* CaNiC2 (space group Amm2, orthorhombic): rev-vdW-DF2 (remark: doubtful: it includes the strain energy of another functional's geometry) formation energy -0.26 eV per atom
* Sc2InS (space group C2/m, monoclinic): r2SCAN lattice constant a 6.186 Å, lattice constant b 3.573 Å, lattice constant c 7.833 Å, density 4.708 g/cm³, mean distance to the nearest neighbour 2.679 Å, mean distance from In to its 6 nearest neighbours 3.078 Å
* CoMoN2 (space group P63mc): PBEsol lowest optical phonon at the zone centre (negative if imaginary) 62.16 cm⁻¹
* LaAlOTe2 (space group Pca21, orthorhombic): PBEsol density 5.957 g/cm³, mean distance to the nearest neighbour 2.514 Å, lattice constant a 5.953 Å, lattice constant b 13.63 Å, lattice constant c 6.003 Å, mean distance from the Al site to its 4 nearest neighbours 2.655 Å
* YAgSi (space group P-62m, hexagonal): PET-OMat-S (machine-learned potential) volume 20.1 Å³ per atom
* LiInSeTe (space group R3m): PBEsol hole mass (harmonic mean over directions) 0.353 m_e
* Mg5GaSn (space group P4/mmm, tetragonal): HSE06 calculated band gap 0.00 eV
* NbCrN (space group P4/nmm): HSE06 volume 10.9 Å³ per atom [measured: volume 11.36 Å³/atom (diffraction)]
* AlB2N3 (space group Imm2, orthorhombic), -1% uniaxial strain along [010]: PET-OMAD-S (machine-learned potential) volume 7.2 Å³ per atom
* K6OTe2 (space group P-3m1, trigonal): mBJ mean electron effective mass 0.39 electron masses
* CoCuAl2 (space group P4/mmm, tetragonal): LAK density of states within about 0.2 eV of the Fermi level 0.414 states/eV per atom, mean Fermi velocity 4.537 10⁵ m/s, spin polarisation near the Fermi level -57.24 %, largest spin moment on one atom 1.289 μB
* Al2InGa2As5 (space group Cm), +2.4% biaxial strain in the (010) plane: DD-PBE0 calculated band gap 0.77 eV